Calculated properties

| crystal | space group | case | functional | result | experiment |
|---|---|---|---|---|---|
| Sn2LaKO6 | P4/mmm | biaxially strained by +2% in the (001) plane | r²SCAN | unit-cell edge length a 4.136 Å; c-axis length 8.074 Å; volumetric mass density 6.149 g/cm^3; mean nearest-neighbour distance 2.202 Å; shortest O–X distance (X in the first shell) 1.996 Å; longest O bond length in the first coordination shell 2.087 Å | - |
| AlB3As4 | Pmm2 | external pressure of 1.5 GPa | PBE+D3(BJ) | unit-cell edge length a 3.505 Å; b 6.689 Å; c-axis length 6.247 Å; volumetric mass density 4.072 g/cm^3; mean nearest-neighbour distance 2.005 Å; As-site bond distance averaged over the first neighbor shell 2.007 Å | - |
| GaAlInYO6 | R3 | biaxially strained by +1% in the (0001) plane | r²SCAN | unit-cell edge length a 5.326 Å; c-axis length 13.17 Å; volumetric mass density 6.104 g/cm^3; mean nearest-neighbour distance 1.976 Å; shortest In–X distance (X in the first shell) 2.147 Å; longest In bond length in the first coordination shell 2.291 Å | - |
| zincblende FeN | - | - | GGA-PBE | unit-cell edge length a 4.234 Å; volumetric mass density 6.115 g/cm^3; mean nearest-neighbour distance 1.833 Å; shortest Fe–X distance (X in the first shell) 1.833 Å; longest Fe bond length in the first coordination shell 1.833 Å | a = 4.307 Å (zincblende) |
| W2Se3Te | P3m1 | P3m1 order with 24% unlike pairs | rev-vdW-DF2 | unit-cell edge length a 3.359 Å; c-axis length 13.35 Å; volumetric mass density 9.323 g/cm^3; mean nearest-neighbour distance 2.581 Å | - |
| β-Si3N4 | - | external pressure of 4 GPa | GGA-PBEsol | unit-cell edge length a 7.585 Å; c-axis length 2.897 Å; volumetric mass density 3.228 g/cm^3; mean nearest-neighbour distance 1.728 Å; shortest Si–X distance (X in the first shell) 1.725 Å; longest Si bond length in the first coordination shell 1.733 Å | Si3N4 (P63/m) at ambient pressure: density = 3.2 g/cm³ (ceramic, hot-pressed, >95% Si3N4); Si3N4 (β, P63/m) at ambient pressure: a = 7.61, c = 2.92 Å |
| In2NBr | R3m | - | GGA-PBEsol | unit-cell edge length a 3.596 Å; c-axis length 25.19 Å; volumetric mass density 5.714 g/cm^3; mean nearest-neighbour distance 2.509 Å; shortest Br–X distance (X in the first shell) 2.923 Å; longest Br bond length in the first coordination shell 3.047 Å | - |
| CdV3ScO8 | Cmc2_1 | - | PBE+U | unit-cell edge length a 6.139 Å; b 10.49 Å; c-axis length 9.813 Å | - |
| TaFeO2Se2 | P2/m | +1.5% uniaxial strain parallel to [001] | GGA-PBEsol | unit-cell edge length a 5.596 Å; b 3.061 Å; c-axis length 5.716 Å; volumetric mass density 7.511 g/cm^3; mean nearest-neighbour distance 2.169 Å; shortest Fe–X distance (X in the first shell) 2.146 Å | - |
| GeSiCSn | R3m | biaxially strained by -3% in the (0001) plane | GGA-PBE | unit-cell edge length a 3.657 Å; c-axis length 18.78 Å; volumetric mass density 5.300 g/cm^3; mean nearest-neighbour distance 2.089 Å; shortest Si–X distance (X in the first shell) 1.898 Å; longest Si bond length in the first coordination shell 1.898 Å | - |
| ordered Mo0.25W0.75S2 | R3m | biaxially strained by -0.75% in the (0001) plane | PBE+D3(BJ) | unit-cell edge length a 6.266 Å; c-axis length 18.14 Å; volumetric mass density 7.303 g/cm^3; mean nearest-neighbour distance 2.400 Å; shortest S–X distance (X in the first shell) 2.399 Å; longest S bond length in the first coordination shell 2.405 Å | - |
| WHfN2 | C2/m | - | GGA-PBEsol | unit-cell edge length a 12.60 Å; b 2.956 Å; c-axis length 7.686 Å; volumetric mass density 15.07 g/cm^3; mean nearest-neighbour distance 2.199 Å; β angle of the conventional unit cell 115.7 ° | - |
| InB2N3 | Cmc2_1 | biaxially strained by -0.75% in the (100) plane | GGA-PBEsol | unit-cell edge length a 2.787 Å; b 16.04 Å; c-axis length 4.391 Å; volumetric mass density 6.040 g/cm^3; mean nearest-neighbour distance 1.657 Å; shortest In–X distance (X in the first shell) 2.102 Å | - |
| paramelaconite (Cu4O3) | - | biaxially strained by +1.2% in the (001) plane | DFT-LDA | unit-cell edge length a 5.799 Å; c-axis length 9.582 Å; volumetric mass density 6.228 g/cm^3; mean nearest-neighbour distance 1.839 Å; shortest O–X distance (X in the first shell) 1.808 Å; longest O bond length in the first coordination shell 1.957 Å | unstrained Cu4O3 (paramelaconite, tetragonal, I41/amd): a = 5.84, c = 9.93 Å, density = 6.04 g/cm³ |
| zeta-Mn2N | Pbcn | - | GGA-PBE | unit-cell edge length a 4.387 Å; b 5.543 Å; c-axis length 4.816 Å; volumetric mass density 7.026 g/cm^3; mean nearest-neighbour distance 1.922 Å; shortest Mn–X distance (X in the first shell) 1.922 Å | Mn2N (phase not stated): density = 6.51 g/cm³ (X-ray) |
| ordered Mg0.5Zn0.5O | P3m1 | P3m1 ordering, 50% unlike pairs | DFT-LDA | unit-cell edge length a 3.232 Å; c-axis length 15.21 Å; volumetric mass density 4.407 g/cm^3; mean nearest-neighbour distance 1.951 Å | - |
| CuZn | R-3m | - | DFT-LDA | unit-cell edge length a 2.585 Å; c-axis length 12.38 Å; volumetric mass density 8.963 g/cm^3; mean nearest-neighbour distance 2.547 Å | CuZn (zhanghengite, Pm-3m): density = 8.32 g/cm³ (calculated from X-ray cell) |
| AuPt | P-6m2 | -1% uniaxial strain parallel to [0001] | r²SCAN | unit-cell edge length a 2.812 Å; c-axis length 4.781 Å; volumetric mass density 19.89 g/cm^3; mean nearest-neighbour distance 2.812 Å; shortest Au–X distance (X in the first shell) 2.812 Å; longest Au bond length in the first coordination shell 2.889 Å | - |
| AlInGa4As6 | Cm | +2.4% biaxial strain in the (001) plane | GGA-PBEsol | unit-cell edge length a 7.189 Å; b 12.45 Å; c-axis length 6.967 Å; volumetric mass density 4.937 g/cm^3; mean nearest-neighbour distance 2.477 Å; shortest Al–X distance (X in the first shell) 2.453 Å | - |
| Al4CuRu | I422 | +1% uniaxial strain parallel to [110] | GGA-PBE | unit-cell edge length a 6.019 Å; c-axis length 5.161 Å; volumetric mass density 4.842 g/cm^3; mean nearest-neighbour distance 2.572 Å; shortest Cu–X distance (X in the first shell) 2.566 Å; longest Cu bond length in the first coordination shell 2.583 Å | - |
| Nb2TiHf2N5 | Immm | - | GGA-PBEsol | unit-cell edge length a 3.109 Å; b 4.396 Å; c-axis length 15.53 Å; volumetric mass density 10.34 g/cm^3; mean nearest-neighbour distance 2.173 Å | - |
| ordered Sn0.5Si0.5O2 | C2 | - | GGA-PBEsol | unit-cell edge length a 5.243 Å; b 9.298 Å; c-axis length 8.909 Å; volumetric mass density 3.224 g/cm^3; mean nearest-neighbour distance 1.705 Å; β angle of the conventional unit cell 90.78 ° | - |
| WTaTiSi6 | P2 | +3% uniaxial strain parallel to [001] | r²SCAN | unit-cell edge length a 4.722 Å; b 6.468 Å; c-axis length 4.857 Å; volumetric mass density 7.550 g/cm^3; mean nearest-neighbour distance 2.534 Å; shortest W–X distance (X in the first shell) 2.563 Å | - |
| LiGeNbO5 | Pnma | - | GGA-PBE | unit-cell edge length a 7.860 Å; b 6.770 Å; c-axis length 7.606 Å; volumetric mass density 4.143 g/cm^3; mean nearest-neighbour distance 1.811 Å; shortest O–X distance (X in the first shell) 1.760 Å | a = 7.75, b = 6.713, c = 7.522 Å (on the paper's own axes) |
| AlSe | - | nanosheet, uniaxial ε = +1.5% along the shortest lattice translation | r²SCAN | unit-cell edge length a 3.820 Å; b 9.968 Å; mean nearest-neighbour distance 2.461 Å; z_max − z_min of the atomic positions 3.154 Å; shortest Se–X distance (X in the first shell) 2.461 Å; longest Se bond length in the first coordination shell 2.476 Å | - |
| VNdO3 | Pm-3m | external pressure of 1.5 GPa | GGA-PBEsol | unit-cell edge length a 3.795 Å; volumetric mass density 7.389 g/cm^3; mean nearest-neighbour distance 2.055 Å; shortest Nd–X distance (X in the first shell) 2.683 Å; longest Nd bond length in the first coordination shell 2.683 Å; ΔV/V0 -0.696 % | VNdO3 (Pm-3m) at ambient pressure: a = 3.89 Å (diffraction); VNdO3 (perovskite, Pnma) at ambient pressure: density = 6.868 g/cm³ (from unit-cell volume) |
| MoTaS4 | Pm | - | PBE+D3(BJ) | unit-cell edge length a 5.614 Å; b 3.234 Å; c-axis length 6.164 Å; volumetric mass density 6.314 g/cm^3; mean nearest-neighbour distance 2.421 Å; β angle of the conventional unit cell 107.8 ° | - |
| Bi2O2Se | I4/mmm | - | GGA-PBEsol | unit-cell edge length a 3.874 Å; c-axis length 12.15 Å; volumetric mass density 9.632 g/cm^3; mean nearest-neighbour distance 2.504 Å | a = 3.88, c = 12.16 Å (tetragonal layered) |
| Sn3PbBa2O9 | P4/mmm | external pressure of 2.5 GPa | r²SCAN | unit-cell edge length a 4.098 Å; c-axis length 12.29 Å; volumetric mass density 7.904 g/cm^3; mean nearest-neighbour distance 2.213 Å; shortest Ba–X distance (X in the first shell) 2.898 Å; longest Ba bond length in the first coordination shell 2.910 Å | - |
| TiCo6SiGe5 | P6mm | - | GGA-PBEsol | unit-cell edge length a 4.925 Å; c-axis length 7.616 Å; volumetric mass density 8.228 g/cm^3; mean nearest-neighbour distance 2.407 Å; shortest Si–X distance (X in the first shell) 2.519 Å; longest Si bond length in the first coordination shell 2.534 Å | - |
| Ga2Al2NP3 | R3m | external pressure of 6 GPa | GGA-PBEsol | unit-cell edge length a 3.626 Å; c-axis length 35.96 Å; volumetric mass density 3.654 g/cm^3; mean nearest-neighbour distance 2.171 Å; shortest Ga–X distance (X in the first shell) 1.930 Å; longest Ga bond length in the first coordination shell 2.302 Å | - |
| Al2RhRu3Ti2 | P4/mmm | biaxially strained by +2% in the (001) plane | r²SCAN | unit-cell edge length a 3.106 Å; c-axis length 11.89 Å; volumetric mass density 8.043 g/cm^3; mean nearest-neighbour distance 2.612 Å; shortest Al–X distance (X in the first shell) 2.599 Å; longest Al bond length in the first coordination shell 3.106 Å | - |